{"formula": "In3GaP2As2", "sg": "Cmm2, orthorhombic", "xc": "HSE06 hybrid DFT", "calculated direct band gap [eV]": 0.997}
{"formula": "WIrCu4 intermetallic", "sg": "F-43m, cubic", "xc": "HSE06 hybrid DFT", "bulk modulus [GPa]": 236}
{"formula": "C13H12N2O2", "sg": "P-1, triclinic", "case": "at 2 GPa", "xc": "HSE06+D3(BJ)", "lowest optical phonon frequency at Γ (imaginary shown as negative) [1/cm]": 59.91}
{"formula": "IrSn intermetallic", "sg": "Cmcm, orthorhombic", "xc": "MS-B86bl", "density of states within about 0.4 eV of the Fermi energy [states/eV per atom]": 0.436}
{"formula": "NaNbWO6 (sodium niobium tungsten oxide)", "sg": "P-421m, tetragonal", "case": "-1% biaxial strain in the (001) plane", "xc": "GW (G0W0@HSE06)", "calculated electronic band gap [eV]": 4.35}
{"formula": "LuAgSSe", "sg": "C2/m, monoclinic", "xc": "DFT (PBEsol)", "harmonic mean of the directional hole effective masses [mₑ]": 0.334}
{"formula": "MgCdNi4Ga2 intermetallic", "sg": "Cmmm, orthorhombic", "xc": "DFT (PBEsol)", "remark": "doubtful: it relaxed to a cell whose proportions differ from the given one's by over 8%", "Debye temperature from elastic wave velocities [K]": 294.4}
{"formula": "Cr7Ga3", "sg": "C2/m", "xc": "MACE-MPA-0 (machine-learned potential)", "lowest optical phonon frequency at Γ (imaginary shown as negative) [1/cm]": 85.44}
{"formula": "HfCo3 intermetallic", "sg": "Pm-3m, cubic", "xc": "SevenNet-l3i5 (machine-learned potential)", "ΔEf [eV atom⁻¹]": -0.29}
{"formula": "Hf2Sn intermetallic", "sg": "I4/mmm, tetragonal", "case": "+3% biaxial strain in the (001) plane", "xc": "r2SCAN meta-GGA", "remark": "doubtful: the average over energy may be far from the value at the Fermi level itself, and can even change the other way", "density of states within about 0.2 eV of the Fermi energy [states/eV per atom]": 0.471}
{"formula": "Au5Zn4Ge (gold zinc germanide)", "sg": "P4/mmm, tetragonal", "xc": "vdW-DF3-opt2", "density of states within about 0.2 eV of the Fermi energy [states/eV per atom]": 0.236}
{"formula": "TiCoIrAg", "sg": "P4222", "xc": "N12", "net magnetic moment μ [μ_B/atom]": 0.18}
{"formula": "Mg2C3", "sg": "Pnnm", "case": "at 6 GPa", "xc": "PET-OMat-S (machine-learned potential)", "V/N [Å^3/atom]": 12.1}
{"formula": "Ag2In4BiSbTe4", "sg": "C222, orthorhombic", "xc": "HSE06 hybrid DFT", "calculated electronic band gap [eV]": 0.21}
{"formula": "V2NbCo3", "sg": "P4/mmm", "xc": "r2SCAN meta-GGA", "remark": "doubtful: it relaxed to a cell whose proportions differ from the given one's by over 8%", "vt (polycrystal) [km s⁻¹]": 3.374, "Debye temperature from elastic wave velocities [K]": 478.7}
{"formula": "Y6LuGaO", "sg": "F-43m", "xc": "rMS-RPBEl", "ΔEf [eV atom⁻¹]": -0.66}
{"formula": "Mo2Hf2C3 (molybdenum hafnium carbide)", "sg": "R3m, rhombohedral", "xc": "MACE-MPA-0 (machine-learned potential)", "V/N [Å^3/atom]": 12.5}
{"formula": "NaMgBiI6", "sg": "P312", "xc": "r2SCAN meta-GGA", "remark": "doubtful", "harmonic mean of the directional hole effective masses [mₑ]": 1.361}
{"formula": "FeIr6Cu intermetallic", "sg": "P4/mmm, tetragonal", "xc": "PET-OMat-S (machine-learned potential)", "GH [GPa]": 131.2, "polycrystalline Young's modulus (Hill) [GPa]": 342.0, "elastic stiffness coefficient c11 [GPa]": 408.0, "elastic stiffness coefficient c12 [GPa]": 220.3, "elastic stiffness coefficient c13 [GPa]": 231.8, "elastic stiffness coefficient c33 [GPa]": 422.1}
{"formula": "WPt2Ni2 intermetallic", "sg": "C2/m, monoclinic", "xc": "MACE-MPA-0 (machine-learned potential)", "remark": "without LO-TO splitting", "highest Γ-point phonon frequency [1/cm]": 211}
{"formula": "CuOF", "sg": "C2/m", "xc": "DFT-LDA", "remark": "doubtful: it includes the strain energy of another functional's geometry", "ΔEf [eV atom⁻¹]": -0.89}
{"formula": "In5AlP4As2", "sg": "P3m1, trigonal", "case": "+2% biaxial strain in the (11-20) plane", "xc": "HSEsol", "calculated electronic band gap [eV]": 0.62}
{"formula": "RbCdCl2Br", "sg": "P4/mmm", "xc": "BLYP", "V/N [Å^3/atom]": 33.2}
{"formula": "Ga2STe2", "sg": "Imm2, orthorhombic", "case": "+1.5% biaxial strain in the (100) plane, other dimensions held", "xc": "TASK", "remark": "doubtful", "electron effective mass m* [mₑ]": 0.36}
{"formula": "CoAuCuBi3", "sg": "P-3m1", "xc": "MACE-MPA-0 (machine-learned potential)", "lowest optical phonon frequency at Γ (imaginary shown as negative) [1/cm]": 30.21}
{"formula": "C10H8N2S", "sg": "P-1, triclinic", "case": "at 1.5 GPa", "xc": "MACE-MPA-0+D3(BJ) (machine-learned potential)", "remark": "doubtful: it relaxed to a cell whose proportions differ from the given one's by over 8%; without LO-TO splitting", "highest Γ-point phonon frequency [1/cm]": 3203}
{"formula": "CO2", "sg": "P42/mnm", "case": "at 1.5 GPa", "xc": "PBEsol+D3", "V/N [Å^3/atom]": 12.3, "measured": "CO2 (Pa-3) at ambient pressure: volume 14.82 Å³/atom (150 K, diffraction)"}
{"formula": "Zr3Pt2NiSi3 (zirconium platinum nickel silicide)", "sg": "P3m1, trigonal", "xc": "DFT (PBEsol)", "lowest optical phonon frequency at Γ (imaginary shown as negative) [1/cm]": 74.24}
{"formula": "Ag8Ni intermetallic", "sg": "I4/mmm, tetragonal", "xc": "vdW-DF-cx", "V/N [Å^3/atom]": 16.3}
{"formula": "AgZnGaSe3 (silver zinc gallium selenide)", "sg": "Cm, monoclinic", "case": "+1.5% uniaxial strain along [010], other dimensions held", "xc": "DFT (PBEsol)", "density of states within about 0.2 eV of the Fermi energy [states/eV per atom]": 0.026, "strain energy per atom [meV per atom]": 1.457, "longitudinal stress in uniaxial tension (+) or compression (−) [GPa]": 1.301}
{"formula": "PbCdSn2S4 (lead cadmium tin sulfide)", "sg": "I4/mmm, tetragonal", "xc": "SCAN", "remark": "doubtful: it includes the strain energy of another functional's geometry", "ΔEf [eV atom⁻¹]": -0.50}
{"formula": "HfSiO4", "sg": "I41/amd", "case": "-1% uniaxial strain along [001]", "xc": "GAM", "V/N [Å^3/atom]": 10.9, "measured": "unstrained HfSiO4 (I41/amd): volume 10.73 Å³/atom (diffraction)"}